Computed values

At the LDA level, WTaC₂ (space group #166) shows a density of states within about 0.2 eV of the Fermi level of 0.371 states/eV per atom and a mean Fermi velocity of 7.616 10⁵ m/s. According to r²SCAN, InAlNSb (space group R3m) (+2% biaxial strain in the (0001) plane) has a density of states within about 0.2 eV of the Fermi level of 0.186 states/eV per atom. According to revTPSS, Pt2GeSi (space group Pmc21) (+2% biaxial strain in the (001) plane) has a density of states within about 0.2 eV of the Fermi level of 0.255 states/eV per atom. According to PW91, CrFeRh4Ge2 (space group R-3m) has a density of states within about 0.2 eV of the Fermi level of 0.900 states/eV per atom, a spin polarisation near the Fermi level of -15.68 % and a largest spin moment on one atom of 2.967 μB. At the LDA level, rock-salt TiC (space group Fm-3m) shows a density of states within about 0.2 eV of the Fermi level of 0.146 states/eV per atom. According to PBEsol, CoNi₄Cu₅ (space group #187) (-2.25% biaxial strain in the (0001) plane, other dimensions held) (remark: doubtful) has a density of states within about 0.2 eV of the Fermi level of 1.070 states/eV per atom, an energy relative to the unstrained cell of 21.18 meV/atom and a mean in-plane stress, positive in tension of -13.39 GPa. At the r²SCAN level, Sr₂HfNbO₆ (space group #123) (at 6 GPa) shows a density of states within about 0.2 eV of the Fermi level of 0.218 states/eV per atom. According to PBEsol, rock-salt YAs (space group #225) has a density of states within about 0.2 eV of the Fermi level of 0.117 states/eV per atom, a Drude plasma energy (mean over directions) of 2.556 eV and a resistivity times mean free path, ρλ (mean over directions) of 55.12 10⁻¹⁶ Ω m². At the PBE level, TaNiH (space group #38) shows a density of states within about 0.2 eV of the Fermi level of 0.740 states/eV per atom and a mean Fermi velocity of 4.004 10⁵ m/s. According to MS2, HfTa₂MoC₄ (space group #25) has a density of states within about 0.2 eV of the Fermi level of 0.342 states/eV per atom. At the LDA level, monoclinic BaBiO₃ (space group #12) (+2.25% shear strain between [010] and [001]) (remark: doubtful) shows a density of states within about 0.2 eV of the Fermi level of 0.045 states/eV per atom. At the PBEsol level, ordered Sn₀.₅Ge₀.₅ (space group #164) shows a density of states within about 0.2 eV of the Fermi level of 0.046 states/eV per atom. According to PBEsol, PtNi (space group R-3m) (on the lattice of PtCu) has a density of states within about 0.2 eV of the Fermi level of 1.531 states/eV per atom, a mean Fermi velocity of 3.236 10⁵ m/s, a spin polarisation near the Fermi level of -65.92 %, a largest spin moment on one atom of 0.770 μB, a Drude plasma energy (mean over directions) of 6.855 eV and a Drude plasma energy (in the basal plane) of 7.300 eV. When unstrained Ni0.5Pt0.5 (alloy, Fm-3m) is measured, the ordered moment is 0.28 μB (for Ni, magnetic diffuse neutron scattering). At the vdW-DF2 level, rock-salt SnP (space group #225) (-4.5% uniaxial strain along [001], other dimensions held) shows a density of states within about 0.2 eV of the Fermi level of 0.394 states/eV per atom and a uniaxial stress, positive in tension of -5.946 GPa. At the PBE level, SrNi₂Ge₂ (space group #139) shows a density of states within about 0.2 eV of the Fermi level of 0.643 states/eV per atom. At the LAK level, V₂W₃ (space group #12) (+2.4% uniaxial strain along [001]) shows a density of states within about 0.2 eV of the Fermi level of 0.617 states/eV per atom. At the PBEsol+SOC level, body-centered cubic Mg shows a density of states within about 0.2 eV of the Fermi level of 0.424 states/eV per atom, an elastic constant C11 of 36.73 GPa, an elastic constant C12 of 37.73 GPa and an elastic constant C44 of 32.29 GPa. At the PBE level, BaSn (space group #63) shows a density of states within about 0.2 eV of the Fermi level of 0.390 states/eV per atom. At the r²SCAN level, Nb₃V₂CN₄ (space group #38) (+3% biaxial strain in the (010) plane) shows a density of states within about 0.2 eV of the Fermi level of 0.400 states/eV per atom, an energy relative to the unstrained cell of 37.76 meV/atom and a mean in-plane stress, positive in tension of 19.61 GPa. At the WC level, Nb₂C (space group #164) (+0.5% biaxial strain in the (0001) plane) shows a density of states within about 0.2 eV of the Fermi level of 0.493 states/eV per atom. According to PBEsol, EuAl₄ (space group #139) (remark: doubtful) has a density of states within about 0.2 eV of the Fermi level of 0.410 states/eV per atom and a spin polarisation near the Fermi level of 31.62 %. At the optB88-vdW level, Sr2TiRuO6 (space group P4/mmm) (+3% biaxial strain in the (001) plane) shows a density of states within about 0.2 eV of the Fermi level of 0.350 states/eV per atom, an energy relative to the unstrained cell of 21.26 meV/atom and a mean in-plane stress, positive in tension of 9.118 GPa. At the rev-vdW-DF2 level, FeNbS₄ (space group #10) shows a density of states within about 0.2 eV of the Fermi level of 0.548 states/eV per atom, a spin polarisation near the Fermi level of -46.36 % and a largest spin moment on one atom of 0.899 μB. According to PBEsol, AuTe₂I (space group #51) (+2.4% biaxial strain in the (001) plane, other dimensions held) (remark: doubtful) has a density of states within about 0.2 eV of the Fermi level of 0.125 states/eV per atom.